Calculated properties

At the mBJ level, HfSnSi2O8 (space group Immm, orthorhombic) shows a hole mass (harmonic mean over directions) of 1.868 m_e.
According to r2SCAN, LaAl2BiO6 (space group R32, rhombohedral) has a volume of 10.8 Å³/atom.
At the rev-vdW-DF2 level, SnWSe4 (space group P2/m, monoclinic) shows a formation energy of -0.28 eV/atom.
According to MACE-MPA-0 (machine-learned potential), LiOsSi2O6 (space group Fm-3m) has a formation energy of -0.83 eV/atom.
At the SevenNet-l3i5 (machine-learned potential) level, ScGaSi2O7 (space group C2, monoclinic) (remark: without LO-TO splitting) shows a highest zone-center phonon of 1091 cm-1.
According to PBE, ordered Mg0.5Zn0.5Se (space group P4/mmm, tetragonal) (+2.25% shear deformation between [110] and [001]) (remark: without LO-TO splitting) has a highest zone-center phonon of 215 cm-1.
At the PBEsol level, In5Ga2PAs6 (space group R3m, rhombohedral) shows a lattice constant a of 4.200 Å, a lattice constant c of 72.15 Å, a density of 5.396 g/cm³ and a mean distance to the nearest neighbour of 2.545 Å.
According to rev-vdW-DF2, Sc2Ge2Se5 (space group P-3m1, trigonal) has a hole mass (harmonic mean over directions) of 0.673 m_e.
According to PBEsol, HfSi4C5 (space group I-4m2, tetragonal) has an electron effective mass of 0.29 m_e.
As measured, WMoS2Se2 (alloy, P63/mmc) has an optical gap of 1.74 eV (nanostructure, UV-Vis absorbance). At the rev-vdW-DF2 level, WMoS2Se2 (space group P-6m2, hexagonal) (+1.2% (0001) biaxial strain) shows a theoretical band gap of 0.29 eV.
According to PET-OMAD-S (machine-learned potential), ordered Sn0.1Si0.9 (space group R3m, rhombohedral) has a volume of 21.3 Å³/atom.
At the optB88-vdW level, ordered GaTe0.5Se0.5 (space group P-3m1, trigonal) shows a formation energy of -0.44 eV/atom.
According to PET-OMAD-S (machine-learned potential), Ru3WO8 (space group R-3, rhombohedral) (+1.6% (0001) biaxial strain) has an energy relative to the unstrained cell of 7.669 meV/atom and a mean in-plane stress, positive in tension of 7.698 GPa.
At the PBE level, MnNi2Cu2 (space group I4/mmm) shows a density of states within about 0.2 eV of the Fermi level of 1.152 states/eV per atom, a spin polarisation near the Fermi level of -49.14 % and a largest spin moment on one atom of 2.820 μB.
According to SevenNet-l3i5 (machine-learned potential), RbLaHfZrO6 (space group Cm) (+3% shear strain between [010] and [001]) has an energy relative to the unstrained cell of 2.571 meV/atom and a shear stress of 2.047 GPa.
At the PBEsol level, AlB4N5 (space group R3m, rhombohedral) shows an electron effective mass of 0.50 m_e.
According to PBE, ordered Mg0.5Zn0.5Te (space group P3m1, trigonal) (-0.8% (0001) biaxial strain) has a theoretical band gap of 1.39 eV.
At the PBEsol level, Mg6As3Bi (space group R-3m, rhombohedral) ((0001)-plane biaxial strain: +1.5%, cell clamped out of plane) shows a mean distance to the nearest neighbour of 2.711 Å, a shortest distance from Bi to its first shell of neighbours of 2.960 Å and a longest distance from Bi to its first shell of neighbours of 2.960 Å.
Experimentally, unstrained In2O3 (cubic, Ia-3) has a band gap of 2.8 eV (direct). At the PBEsol level, Rh2O3(III)-type indium oxide (+1.5% shear deformation between [100] and [001]) shows a theoretical smallest direct gap of 1.035 eV.
As measured, TiC (Fm-3m) has a formation enthalpy of -184.1 kJ/mol (298.15 K, oxygen bomb calorimetry). According to PBE, rock-salt TiC (space group Fm-3m) has a formation energy of -0.91 eV/atom.
According to PBE, Al5InSb6 (space group P31m, trigonal) (-1% (0001) biaxial strain) has a volume of 30.8 Å³/atom.
According to LDA, MgCaCl2Br2 (space group Cm, monoclinic) has a volume of 25.1 Å³/atom.
At the PBEsol level, ordered Cd0.5Zn0.5S (space group Pm, monoclinic) (-0.75% (001) biaxial strain) shows a volume of 21.7 Å³/atom.
At the PBE level, Ni3AuGe6 (space group R-3m, rhombohedral) shows a formation energy of -0.17 eV/atom.
According to RPBE, TaSiC2 (space group P3m1, trigonal) has a formation energy of -0.01 eV/atom.
According to r2SCAN, NbWCN (space group P3m1, trigonal) has a density of states within about 0.2 eV of the Fermi level of 0.244 states/eV per atom and a mean Fermi velocity of 3.911 10⁵ m/s.
At the PBEsol level, ZrMnAu (space group C2/m, monoclinic) (-2% (010) biaxial strain) shows a volume of 17.1 Å³/atom.
According to PBE, FeNi5O6 (space group C2/m, monoclinic) (-1% (001) biaxial strain) (remark: not the ground state) has a volume of 9.5 Å³/atom.
At the LAK level, Rb2GeSnIBr5 (space group Pmmm, orthorhombic) (remark: doubtful: it includes the strain energy of another functional's geometry) shows a formation energy of -1.29 eV/atom.
According to SevenNet-l3i5 (machine-learned potential), ordered Ta0.6Nb0.4C (space group Cm, monoclinic) has a volume of 11.7 Å³/atom.
According to SevenNet-l3i5 (machine-learned potential), Ta2MoOs (space group Fm-3m, cubic) (+3% (001) biaxial strain) has a volume of 16.7 Å³/atom.
At the PBE level, TiNi3GeSi3 (space group Pm, monoclinic) (+3% (001) biaxial strain) shows a lattice constant a of 5.859 Å, a lattice constant b of 3.137 Å, a lattice constant c of 6.034 Å, a density of 5.708 g/cm³, a mean distance to the nearest neighbour of 2.380 Å and a shortest distance from Ge to its first shell of neighbours of 2.374 Å.